Calculated properties

Task: estimate the SOGGA result for FeSSe (No. 31).
Answer: cell volume per atom 14.2 Å3/atom

Task: estimate the HSE result for galena (PbS) ([110] axis strained uniaxially by -0.5%).
Answer: lowest Γ-point phonon frequency excluding acoustic modes (imaginary reported as negative) 34.71 1/cm

Task: estimate the HISS+SOC result for Mo2WRh5 (Amm2).
Answer: calculated band gap 0.00 eV

Q: What does HISS give for Mo2P3 (P-6m2) (+2.25% biaxial strain in the (0001) plane, other dimensions held)?
A: The lowest Γ-point phonon frequency excluding acoustic modes (imaginary reported as negative) is 152.3 1/cm.

Q: What does SevenNet-l3i5+D3(BJ) (machine-learned potential) give for CaMg5P4 (No. 164)?
A: The heat of formation is -0.82 eV per atom.

Measurements on unstrained O2Sn (P42/mnm) find a volume of 11.91 Å³/atom (diffraction).
Q: What does rigid-ion Morse (force field) give for cassiterite (O2Sn) ([110] axis strained uniaxially by -1.5%)?
A: The cell volume per atom is 11.9 Å3/atom.

Task: estimate the GGA-PBEsol result for B2PSb (No. 160) ([11-20] axis strained uniaxially by +2%).
Answer: energy difference ΔE with respect to the unstrained lattice 4.525 meV/atom and uniaxial normal stress (compression negative) 4.734 GPa

Task: estimate the HISS result for AlMnW (No. 107).
Answer: compression modulus 229 GPa

Task: estimate the r²SCAN result for Mo5Ta3 (No. 5).
Answer: room-temperature resistivity 6.6 uOhm cm

Task: estimate the HISS result for NiPtZr4 (No. 123).
Answer: N(E) within ~0.4 eV of EF 0.509 states/eV per atom

When O6V2Zn (C2) is measured, the optical gap is 2.09 eV (from a Tauc plot for an indirect gap, at an unstated temperature, by diffuse reflectance, on a powder).
Task: estimate the HSE result for O6V2Zn (No. 5) (remark: doubtful: this method may have relaxed the cell to another structure than the given one).
Answer: calculated band gap 4.09 eV

Task: estimate the r²SCAN result for Pd6Sc4TiV (No. 12) (remark: doubtful).
Answer: heat of formation -0.73 eV per atom